Calculated properties

Compound & Symmetry & Case & Method & Volume per atom [Å³/atom] & measured \\
\hline
orthorhombic barium silicide & - & -0.8% isotropic strain within the (010) plane & SG4 & 27.1 & unstrained BaSi2 (Pnma): volume 29.03 Å³/atom (diffraction) \\
Cd$_2$OSe & P3m1, trigonal & pressure: 1 GPa & HSE06 & 21.7 & - \\
ordered Sn$_{0.25}$Si$_{0.75}$ & P2/m, monoclinic & - & PBEsol & 23.2 & - \\
InGaAlVAs$_4$ & Pm, monoclinic & - & SevenNet-0 (machine-learned potential) & 25.0 & - \\
CsCl-type ScRu & - & - & OFR2 & 16.1 & volume 16.43 Å³/atom (diffraction) \\
ordered InSbS$_{1.5}$Se$_{1.5}$ & R3m, rhombohedral & - & PET-OMAD-S+D3(BJ) (machine-learned potential) & 22.8 & - \\
CdAt$_2$ & R$\bar{3}$m, rhombohedral & pressure: 0.5 GPa & rVV10 & 38.8 & - \\
ordered Hf$_{0.5}$Zr$_{0.5}$GeO$_4$ & I$\bar{4}$m2, tetragonal & -1.5% isotropic strain within the (100) plane & r2SCAN & 11.4 & - \\